First-principles data

When chalcopyrite InLiTe2 (I-42d) is calculated with AMSET without the carriers' screening of phonons (r²SCAN's bands fitted to HSE06's, with spin-orbit coupling), the μp at 600 K from AMSET is 14 cm² V⁻¹ s⁻¹, the peak thermoelectric power factor (PF) for holes calculated with AMSET at 600 K is 9.7 μW/(cm K²), the thermoelectric power from AMSET for 10¹⁹ holes/cm³ at 600 K is 399 uV/K, the ZT_max (p-type, T = 600 K, κph assumed) is 0.41, the AMSET-calculated p-type mobility at 600 K along the axis with the second-highest mobility is 13 cm² V⁻¹ s⁻¹ and the Fröhlich scattering rate for holes in the pristine material at 600 K is 163.9 per ps. When GeInSe (R-3m) (temperature: 300, grain: 20) is calculated with HSE06+D3, the highest principal lattice thermal conductivity at 300 K from the Peierls–Boltzmann equation with the HSE06 hybrid functional is 16.68 W/m·K, the mean phonon thermal conductivity κph at 300 K for isotopically pure material (Boltzmann transport, HSE06) is 12.62 W/m·K, the four-phonon scattering rate normalized to the total rate for heat-carrying phonons at 300 K (BTE at the HSE06 level) is 13.5 %, the mean free path above which phonons carry half of the heat at 300 K (Boltzmann transport, HSE06) is 87.7 nm, the κph(300 K) along a from HSE06 Boltzmann transport calculations is 16.68 W/m·K and the bb component of the lattice thermal conductivity tensor at 300 K (BTE with HSE06 force constants) is 16.68 W/m·K. When LiCa2CuN2 (P42/mnm) is calculated with hybrid DFT (HSE06), the calculated E_gap is 2.12 eV. We ran r²SCAN0 on AlO4Ta (C2/m) and found that its calculated E_gap is 6.97 eV. We ran r²SCAN, from the optical spectrum on Ca3Ga2Zn3 (Cmcm) and found that its Drude plasma energy ħω_p is 3.55 eV. We ran DFT (r2SCAN) on C14 Ir2Mg and found that its net magnetization is 0.00 μB/atom. We ran DFT-PBEsol on the Ag4Ga2La (041) surface (Cmmm) and found that its surface energy γ is 1.04 J/m2. When Al4BaO8Pb (Pm) is calculated with hybrid DFT (HSE06), the calculated E_gap is 5.59 eV. We ran DFT (r2SCAN) on Al4FeLa (Pmma) and found that its enthalpy of formation is -0.38 eV per atom. When GeO4Si (C2221) is calculated with hybrid DFT (HSE06), the calculated minimum vertical gap between the valence and conduction bands is 6.43 eV and the calculated electronic band gap Eg with SOC included is 6.43 eV. We ran r²SCAN, from the optical spectrum on Sr2ZnAl (Amm2) and found that its Drude plasma energy ħω_p is 3.31 eV. When Bi2Ga2Al2O9 (Pbam) is calculated with a calculation of effective masses (r²SCAN on HSE06's structure, without spin-orbit coupling), the energy separation to the next band at the valence band maximum is 0.25 eV. When Mg2ZnP2 (P3m1) is calculated with Boltzmann equation in r²SCAN+rVV10, the fraction of the phonon thermal conductivity carried by interband tunneling at 300 K (r2SCAN BTE) is 10.53 %, the r2SCAN Boltzmann-transport lattice thermal conductivity anisotropy (highest/lowest direction) at 300 K is 1.65, the lowest principal lattice thermal conductivity at 300 K from the phonon Boltzmann equation with r2SCAN force constants is 1.53 W/m·K, the mean phonon Γ/ω at 300 K (r2SCAN BTE) is 4.42 % and the average κ_lat (r2SCAN+vdW, 300 K) is 2.19 W/m·K. When the Cu2P2Sc (10-13) surface (P-3m1) is calculated with DFT (r2SCAN), the vacuum work function is 5.02 eV. We ran AMSET without the carriers' screening of phonons (r²SCAN's bands fitted to HSE06's, with spin-orbit coupling) on Sn2Se3 (Pnma) (temperature: 300, bands: hse06, carriers: electrons, doping: 19) and found that its thermoelectric power from AMSET for 10¹⁹ electrons/cm³ at 300 K is -332 uV/K, its maximum n-type power factor at 300 K (AMSET) is 19.2 μW/(cm K²), its AMSET power factor at 300 K and optimal electron doping along the most favourable axis is 27.9 μW/(cm K²), its thermoelectric power factor (PF) anisotropy ratio, best/worst axis, with electron doping optimised for the best axis (AMSET, T = 300 K) is 2.7 and its ZT at optimal n-type doping (T = 300 K, assumed κL) is 0.36. We ran hybrid DFT (HSE06) on GeSiTe3 (P21/c) and found that its calculated minimum vertical gap between the valence and conduction bands is 1.04 eV. We ran Boltzmann equation in the hybrid HSE06 on chalcopyrite InLiSe2 and found that its coherence fraction κC/κL at 300 K (HSE06, BTE) is 1.15 %, its ratio of largest to smallest principal lattice thermal conductivity at 300 K from the phonon Boltzmann equation at the HSE06 level is 1.40, its smallest principal value of the lattice thermal conductivity tensor at 300 K (HSE06) is 6.52 W/m·K, its mean relative phonon linewidth at 300 K (BTE, HSE06) is 1.22 % and its mean phonon thermal conductivity at 300 K from Boltzmann transport with the HSE06 hybrid functional is 7.40 W/m·K. In the lab, InLiSe2 (Pna21) shows a thermal conductivity of 4.9 W/(m K) (295 K). We ran r²SCAN+U on BaPr2NiO5 (Immm) and found that its B0 is 128 GPa. When CuCr2O4 (I41/amd) (temperature: 300, grain: 50, mass of: Cr, mass: 27.0) is calculated with Boltzmann equation in r²SCAN+U, with Cr's mass set to 27 (remark: without scattering by spins), the r2SCAN+U Boltzmann-transport lattice thermal conductivity κ_lat at 300 K, averaged over x, y and z, with the mass of one element artificially changed is 6.55 W/m·K, the maximum directional κ_lat at T = 300 K from the phonon BTE with r²SCAN+U force constants and an artificial mass for one element is 6.62 W/m·K, the lattice thermal conductivity along the least conductive direction at 300 K (BTE, r2SCAN+U, atomic mass of one element modified) is 6.40 W/m·K, the lattice thermal conductivity anisotropy ratio κ_max/κ_min at 300 K (BTE, r2SCAN+U, one element's mass changed) is 1.04, the isotopically pure κ_lat at 300 K (orientational average, phonon BTE, r²SCAN+U, mass substitution on one element) is 6.57 W/m·K and the lattice thermal conductivity along the a axis at 300 K from the Boltzmann transport equation using r²SCAN+U, with the mass of one element altered is 6.62 W/m·K. We ran hybrid DFT (HSE06) on Li2O4Rb2Si (P-1) and found that its calculated E_gap is 5.73 eV. We ran hybrid DFT (HSE06) on Ag2KS4Sb (I-42m) and found that its calculated minimum vertical gap between the valence and conduction bands is 2.07 eV. When Al2B2Fe2Pd (Cmmm) is calculated with r²SCAN, with independent particles, the extinction coefficient k of the film at 193 nm is 1.94, the real part of the film's complex refractive index at 193 nm is 2.14 and the film thickness required to reach an optical density of 3 at 193 nm is 54 nm. When Ga2Ti (I41/amd) is calculated with DFT (r2SCAN), the density ρ is 6.73 g/cm³, the ΔE vs. competing phases is -25 meV atom⁻¹, the cohesive energy of the solid is 3.93 eV per atom and the DOS at EF is 0.31 per eV per atom. We ran r²SCAN+U on NiAsO3 (P-31m) (temperature: 300) and found that its r2SCAN+U BTE 4ph share of heat-carrying phonon scattering at T = 300 K is 3.1 % and its r2SCAN+U BTE phonon MFP at 50% thermal conductivity accumulation at 300 K is 88.5 nm. When the Mg4PdSr (101) surface (Pmma) is calculated with DFT (r2SCAN), the surface energy γ is 0.73 J/m2. When AgCuHgSiS4 (Pc) is calculated with DFT (r2SCAN), the enthalpy of formation is -0.46 eV per atom. We ran isotropic Eliashberg theory in r²SCAN on Nb4O12Sr3 (Im-3) and found that its isotropic Migdal–Eliashberg critical temperature is 0.0 K. When CaFe2O4 (Cmcm) is calculated with hybrid DFT (HSE06), the calculated E_gap is 2.97 eV. As measured, CaFe2O4 (Pnma) has a band gap of 1.9 eV (p-type). When S2SeZn3 (Fdd2) is calculated with derived from AMSET without the carriers' screening of phonons (r²SCAN's bands fitted to HSE06's, with spin-orbit coupling), and from the phonons' Boltzmann equation (r²SCAN+rVV10), the peak n-type ZT at 600 K with the lattice thermal conductivity scaled from 300 K is 0.0333. When In2Se3TeZn (P2/m) is calculated with AMSET (on HSE06's bands), the electron mobility (μe) in the PD is 280.1 cm² V⁻¹ s⁻¹ and the hole drift mobility in the photodiode is 61.8 cm² V⁻¹ s⁻¹. When La2NiO6Os (R-3) is calculated with DFT (r2SCAN), the calculated minimum vertical gap between the valence and conduction bands is 0.76 eV and the calculated electronic band gap Eg with SOC included is 0.40 eV. When α-Fe6Ga5 is calculated with DFT (r2SCAN), the shear modulus is 67 GPa and the Young's modulus E is 172 GPa.